Computed values

- ordered BeCdS₁.₅Se₀.₅ (P3m1, No. 156): PET-OMat-S (machine-learned potential) GH 25.27 GPa, Young's modulus (Voigt–Reuss–Hill average) 66.49 GPa, single-crystal elastic constant C11 81.03 GPa, single-crystal elastic constant C12 42.19 GPa, single-crystal elastic constant C13 39.51 GPa, single-crystal elastic constant C33 154.8 GPa
- Ca3GaAsO3 (P63/mmc): DFT-HSE06 calculated minimum direct band gap 1.553 eV
- MgPt₂Co (C2/m, No. 12): DFT-HSE06 magnetization M 0.67 Bohr magnetons per atom
- TiNbGe (P-62m, No. 189): PET-OMAD-S (machine-learned potential) volume 16.1 Å³ per atom
- Cs₂SeI₄ (I4/mmm, No. 139), using the Cs₂TeI₄ cell parameters: DFT-r2SCAN lowest zone-center optical phonon frequency (negative if imaginary) 16.83 1/cm
- Mg4Zn2S3Se3 (P3m1): DFT-PBEsol compression modulus 57 GPa
- BaZn2Sn3 (P6/mmm): DFT-PBEsol volume 25.9 Å³ per atom
- Ta₄W (I4/m, No. 87): DFT-PBEsol (remark: without LO-TO splitting) highest-frequency Γ mode without LO–TO splitting 167 1/cm
- CaMgS₂ (P4/mmm, No. 123): PET-OMat-S (machine-learned potential) volume 20.8 Å³ per atom
- TiSn₃C₄ (P3m1, No. 156): DFT-r2SCAN crystallographic density Dx 6.119 g/cm3, average distance from each atom to its closest neighbor 2.125 angstrom, a 3.525 angstrom, lattice parameter c 11.40 angstrom, mean bond length between the Sn site and its 4 nearest neighbours 2.174 angstrom
- InAl₂N₃ (P3m1, No. 156): SevenNet-l3i5 (machine-learned potential) ΔHf -0.84 eV per atom
- NiAgCu2 (P2/m): DFT-HSE06 calculated energy gap 0.00 eV
- ScZrGa (I4mm): DFT-PBEsol single-crystal elastic constant C13 84.20 GPa, single-crystal elastic constant C33 114.3 GPa, single-crystal elastic constant C44 88.71 GPa, νH 0.291, polycrystalline P-wave velocity 5.168 km/s, shear sound speed (polycrystalline) 2.804 km/s
- Mg₄Bi₂AsPO₁₂ (Amm2, No. 38): DFT-PBEsol (remark: doubtful) orientationally averaged effective hole mass (harmonic average) 2.070 mₑ
- CuCNSe (R3m, No. 160): PET-OMat-S+D3(BJ) (machine-learned potential) volume 19.3 Å³ per atom
- Pt2Mo-type VNi₂: vdW-DF3-opt2 volume 11.1 Å³ per atom; vs expt.: volume 11.57 Å³/atom (diffraction)
- LiZrIrPb (F-43m, No. 216), using the LiZrIrSn cell parameters: DFT-HSE06 calculated energy gap 2.15 eV
- RbCl₂ (C2/m, No. 12), using the CsCl₂ cell parameters: DFT-PBEsol lowest zone-center optical phonon frequency (negative if imaginary) 22.32 1/cm
- MnFe₂Co₃ (P4/mmm, No. 123), (110) plane strained biaxially by +2.4%: DFT-r2SCAN a 2.856 angstrom, lattice parameter c 8.761 angstrom, crystallographic density Dx 7.985 g/cm3, average distance from each atom to its closest neighbor 2.438 angstrom, minimum distance from Co to its nearest neighbors 2.413 angstrom, longest Co–neighbour distance in the first coordination sphere 3.092 angstrom
- VCr₃ (Immm, No. 71): HSE12s volume 11.4 Å³ per atom
- ordered Mg₀.₄Cd₀.₆Se₀.₄S₀.₆ (Cm, No. 8): DFT-r2SCAN orientationally averaged effective hole mass (harmonic average) 0.505 mₑ, GH 17.53 GPa, Young's modulus (Voigt–Reuss–Hill average) 47.62 GPa, max. Γ phonon freq. (computed cell) 341.4 1/cm, mixing enthalpy with respect to Cm Mg₂Cd₃Se₅ and Cm Mg₂Cd₃S₅ 3.222 meV per atom, νH 0.358
- MgPb₂SnSe₄ (C2/m, No. 12): DFT-HSE06 minimum distance from Pb to its nearest neighbors 2.959 angstrom, longest Pb–neighbour distance in the first coordination sphere 3.221 angstrom
- BaCaCdTe₃ (Cmcm, No. 63): TASK electron effective mass m* 0.42 mₑ
- CaO₂ (Immm, No. 71): HSE06+BSE lowest direct exciton binding energy 2.006 eV, BSE refractive index at 589 nm 1.817; vs expt.: CaO2 (tetragonal, I4/mmm): refractive index 1.895 (at 589 nm)
- Zn2Ga3ScO8 (R-3m): DFT (LDA) (remark: doubtful) orientationally averaged effective hole mass (harmonic average) 1.423 mₑ
- Co₄Ni (Immm, No. 71), +2.4% biaxial strain parallel to (100), zero out-of-plane strain: MEAM (force field) lowest zone-center optical phonon frequency (negative if imaginary) 120.7 1/cm
- PdSn₂ (Fm-3m, No. 225): rSCAN volume 22.7 Å³ per atom; vs expt.: PdSn2 (I41/acd): volume 21.37 Å³/atom (diffraction)
- LiAlS₂ (I-42d, No. 122): PET-OMat-S (machine-learned potential) lowest zone-center optical phonon frequency (negative if imaginary) 134.2 1/cm
- Pd2AuIn2 (P3m1): PET-OMat-S (machine-learned potential) volume 20.0 Å³ per atom
- Sr₂InSbO₆ (C2/m, No. 12): MS2 (remark: doubtful) orientationally averaged effective hole mass (harmonic average) 1.786 mₑ
- YPdP (F-43m): TPSS volume 20.3 Å³ per atom
- Ni₃SnN (Pm-3m, No. 221), (111) plane strained biaxially by +1.5%: DFT-r2SCAN lowest zone-center optical phonon frequency (negative if imaginary) -66.54 1/cm